Simulation summary

Measurements on unstrained V2AlC (MAX phase, P63/mmc) find a band gap of 0 eV (a metal, no gap).
Task: estimate the DFT-r2SCAN result for V2AlC MAX phase in P63/mmc (+3% axial strain along [0001] at fixed cross-section).
Answer: calculated VBM–CBM gap 0.0 eV

Task: estimate the DFT (LDA) result for monoclinic Mo3Al8 in C2/m.
Answer: calculated VBM–CBM gap 0.0 eV

In the lab, CaTiO3 (Pnma) shows a band gap of 3.4 eV (n-type).
Task: estimate the DFT-PBEsol result for tetragonal CaTiO3 in P4mm (in the PbTiO3 lattice) (remark: doubtful: it relaxed to a cell whose proportions differ from the given one's by over 8%).
Answer: calculated VBM–CBM gap 2.3 eV

Q: What does DFT-r2SCAN give for monoclinic HgPSe3 in C2/m?
A: The calculated VBM–CBM gap is 0.4 eV.

Task: estimate the DFT-HSE06 result for cubic Cd4Te3Se in P-43m (+1% (111) biaxial strain, out-of-plane dimension fixed).
Answer: calculated VBM–CBM gap 1.0 eV

Q: What does BLYP give for hexagonal NaLiBa2As2 in P-62m?
A: The calculated VBM–CBM gap is 0.8 eV.

Q: What does r2SCAN+rVV10 give for rhombohedral InGaCdO4 in R3m?
A: The calculated VBM–CBM gap is 1.1 eV.

Q: What does HSE06@PBE give for Be4Se3S in P-43m (-3% biaxial strain in the (111) plane, other dimensions held)?
A: The calculated VBM–CBM gap is 3.2 eV.

Q: What does BLYP give for a 2D sheet of HfSiTe (in-plane εxx = εyy = +0.5%)?
A: The calculated VBM–CBM gap is 0.0 eV.

Task: estimate the DFT-PBEsol result for orthorhombic CaAlMn2Bi4 in Pmm2 (in the CaMgMn2Bi4 lattice).
Answer: calculated VBM–CBM gap 0.0 eV

Task: estimate the DFT-PBE result for cubic MgSnAl4O8 in F-43m.
Answer: calculated VBM–CBM gap 1.6 eV

Q: What does DFT-PBEsol give for orthorhombic LaYO3?
A: The calculated VBM–CBM gap is 4.7 eV.

Task: estimate the AM05 result for a sheet of ZrSnS4.
Answer: calculated VBM–CBM gap 0.2 eV

As measured, In0.5Ga0.5N (alloy, wurtzite, P63mc) has a band gap of 1.75 eV (film, 295 K, optical absorption).
Q: What does GW (G0W0@PBE) give for trigonal InGaN2 in P3m1?
A: The calculated VBM–CBM gap is 1.0 eV.

Task: estimate the DFT-PBEsol result for monoclinic NiNbO4 in P2/c (in the FeNbO4 lattice).
Answer: calculated VBM–CBM gap 0.0 eV

Q: What does GW (G0W0@PBE) give for tetragonal B2AsSb in P-4m2 (-1% biaxial strain parallel to (001))?
A: The calculated VBM–CBM gap is 1.2 eV.

Experiment gives MoTe2 (2H hexagonal, P63/mmc) at ambient pressure a band gap of 0.83 eV.
Task: estimate the HSEsol result for 1T-MoTe2 in P-3m1 (at 1 GPa).
Answer: calculated VBM–CBM gap 0.0 eV

When Si (Cmcm) is measured, the band gap is 1.29 eV (powder, optical absorption edge).
Q: What does r2SCAN+rVV10 give for open-framework Si (Si24) in Cmcm?
A: The calculated VBM–CBM gap is 0.7 eV.

Q: What does DFT-PBEsol give for VNbO4 in Cmmm (+3.6% biaxial strain in the (001) plane, other dimensions held)?
A: The calculated VBM–CBM gap is 0.0 eV.

Q: What does GFN1-xTB (tight binding) give for a 2D sheet of WSSe (uniaxial ε = +4% along the shortest lattice translation)?
A: The calculated VBM–CBM gap is 1.8 eV.

Q: What does DFT-HSE06 give for a 2D sheet of ZnCl2?
A: The calculated VBM–CBM gap is 6.3 eV.

Task: estimate the DFT-PBE result for Mg3ZnSe4 in P-43m.
Answer: calculated VBM–CBM gap 2.1 eV

Q: What does DFT-PBE give for orthorhombic CoNiAl2 in Cmmm (+1% (001) biaxial strain, out-of-plane dimension fixed)?
A: The calculated VBM–CBM gap is 0.0 eV.

Task: estimate the DFT-PBE result for rhombohedral Al2AsSb in R3m (strained +2.4% in shear between [0001] and [1-100]).
Answer: calculated VBM–CBM gap 0.4 eV

Q: What does DFT-HSE06 give for rhombohedral La2TiBiO6 in R3 (2 GPa)?
A: The calculated VBM–CBM gap is 1.2 eV.

Q: What does GW (G0W0@PBE) give for ZnSiN2 in R3m?
A: The calculated VBM–CBM gap is 1.8 eV.

Task: estimate the HSE06@PBE result for Pb4Sn3Te7 in C2/m (+3% uniaxial strain along [100]) (remark: doubtful: the step to a band edge, which was taken from another method's bands, may not hold here).
Answer: calculated VBM–CBM gap 0.5 eV

Task: estimate the HSE03 result for orthorhombic ZnInAlO4 in Imma (-3% uniaxial strain parallel to [010]).
Answer: calculated VBM–CBM gap 3.8 eV

Measurements on AlH3 (R-3c) find an optical gap of 3.72 eV (powder, UV-vis diffuse reflectance absorption edge).
Q: What does HSE06@PBE give for AlH3 in Pnnm?
A: The calculated VBM–CBM gap is 4.2 eV.

Experimentally, V2O5 (Pmmn) at ambient pressure has a band gap of 2.2 eV.
Task: estimate the DFT-PBE result for tetragonal V2O5 in I4/mmm (2.5 GPa).
Answer: calculated VBM–CBM gap 0.0 eV

Task: estimate the DFT-r2SCAN result for δ-WN in P-6m2 (+0.5% uniaxial strain parallel to [1-100]).
Answer: calculated VBM–CBM gap 0.0 eV

Experiment gives Co (P63/mmc) a band gap of 0 eV (a metal, no gap).
Q: What does MS2 give for orthorhombic Co in Cmcm?
A: The calculated VBM–CBM gap is 0.0 eV.